DFT results

BaPd(IO3)4 (space group P1)
functional: PBE
mean atomic volume: 18.1 Å³/atom
experiment: volume 16.60 Å³/atom (293 K, diffraction)